Calculations on B7 C1 Cr1 V1 [Pm] with DFT (r2SCAN) yield a D(E) averaged from about 0.2 eV below to about 0.2 eV above EF of 0.105 states/eV per atom.

With DFT (PBEsol), we obtain for Cl3 K2 Na1 [P3m1] (P3m1 site ordering, fraction of unlike pairs = 33%) (remark: doubtful: it includes the strain energy of another functional's geometry) an energy measured from that of the P-3m1 ordering with an unlike-pair fraction of 33% of -0.016 meV atom⁻¹.

Calculations on In4SeS3 [P-3m1] (+1% biaxial strain in the (0001) plane) with r2SCAN+D3(BJ) yield an effective mass of electrons of 0.15 m_0.

Calculations on ordered W0.5Mo0.5N [P3m1] (biaxial ε∥ = -1.5%, (0001) plane) with DFT (PBE) yield an atomic volume of 10.0 Å^3/atom.

Calculations on beta-silicon nitride (biaxial ε∥ = +2.25%, (0001) plane) with mBJ yield a calculated smallest direct gap of 5.511 eV. As measured, unstrained Si3N4 (cubic spinel, Fd-3m) has a band gap of 4.8 eV (powder, soft X-ray absorption and emission spectroscopy).

With r2SCAN+D3(BJ), we obtain for Mo1 S6 W2 [P3m1] ((0001) plane strained biaxially by +3%, remaining dimensions unchanged) a calculated Eg of 0.36 eV.

With DFT (PBE), we obtain for Ca2 Mo1 O8 W1 [C2] (remark: doubtful) a hole conductivity effective mass (directional harmonic mean) of 3.617 m_0.

With DFT (PBEsol), we obtain for Ge1 Ni1 Si1 Ti1 [Pm] a shortest Si–X distance (X in the first shell) of 2.328 Å and a longest Si bond length in the first coordination shell of 2.892 Å.

Calculations on hexagonal diamond Sn [P63/mmc] with vdW-DF-cx yield a GH of 21.47 GPa, a Hill Young's modulus EH of 54.74 GPa, an elastic constant C11 of 72.69 GPa, an elastic constant C12 of 28.54 GPa, an elastic constant C13 of 19.55 GPa and an elastic constant C33 of 84.48 GPa. In experiments on Sn (β (tetragonal), I41/amd), the shear modulus is 20.6 GPa. In experiments on Sn (β, I41/amd), the Young's modulus is 54 GPa.

Calculations on H4 K1 N2 Tl1 [Pm] with DFT-LDA yield an average distance from the Tl site to its 11 nearest neighbors of 2.853 Å.

With DFT (PBEsol), we obtain for C3 Hf1 Si2 [P3m1] a hole conductivity effective mass (directional harmonic mean) of 0.470 m_0.

Calculations on K2ClBr [P4/mmm] (at 3 GPa) with DFT (PBE) yield an effective mass of electrons of 0.40 m_0.

With PET-OMat-S (machine-learned potential), we obtain for Bi7 Pt4 Sb1 [R3] a lowest zone-center optical phonon frequency (negative if imaginary) of 32.72 cm^-1.

Calculations on Co3 Rh1 [Pm-3m] with DFT (PBE) yield a D_calc of 9.693 g/cm3, a mean NN distance of 2.568 Å, an a of 3.632 Å and a shortest Rh nearest-neighbor distance of 2.568 Å.

Calculations on Cs2Pb2Cl3IBr2 [Pmm2] (+2% biaxial strain in the (001) plane, other dimensions held) with DFT (PBE) yield a calculated Eg of 1.66 eV.

Calculations on Bi1 Sb1 Se3 [R3m] (biaxial ε∥ = +0.5%, (0001) plane) with PBE+D3(BJ) yield an ε⊥ (normal to the (0001) plane) of -0.535 %.

With PBE+U, we obtain for LiMn8O16 [P1] a calculated lowest unoccupied minus highest occupied band energy on the Brillouin-zone sampling grid (can exceed the band gap, 0 if smaller than 0.1 eV) of 0.37 eV.

Calculations on brookite TiO2 [Pbca] (-0.5% biaxial strain in the (001) plane) with GFN1-xTB (tight binding) yield a calculated Eg of 2.06 eV. Measurements on unstrained TiO2 (brookite, Pbca) find a band gap of 3.0 eV.

Calculations on Cd5 S2 Se2 Te1 [Imm2] with GLLB-SC yield an effective mass of electrons of 0.11 m_0.

With MACE-MPA-0 (machine-learned potential), we obtain for Li1 Se1 Te1 Y1 [P3m1] a lowest zone-center optical phonon frequency (negative if imaginary) of 84.24 cm^-1.

Calculations on V2Ti2CN [Pm] with MACE-MPA-0 (machine-learned potential) yield a GH of 100.1 GPa, a Hill Young's modulus EH of 263.1 GPa, a Voigt-Reuss-Hill Poisson ratio ν_VRH of 0.314, a polycrystalline longitudinal elastic wave velocity vl of 8.391 km s⁻¹, a shear sound speed (polycrystalline) of 4.367 km s⁻¹ and a θD from the mean sound velocity of 639.2 K.

Calculations on Ge1 Pd2 Pt2 Si3 [Pm] ([100] axis strained uniaxially by -3.6%) with DFT (r2SCAN) yield an a of 5.424 Å, a unit cell dimension b of 3.635 Å, a length of lattice vector c of 6.121 Å, a D_calc of 10.46 g/cm3, a mean NN distance of 2.420 Å and a shortest Pt–X distance (X in the first shell) of 2.401 Å.

Calculations on bcc antimony with DFT (r2SCAN) yield a D(E) averaged from about 0.2 eV below to about 0.2 eV above EF of 0.590 states/eV per atom.

Calculations on ZnSe2 (zinc diselenide) [P-3m1] with DFT-LDA yield an atomic volume of 18.8 Å^3/atom.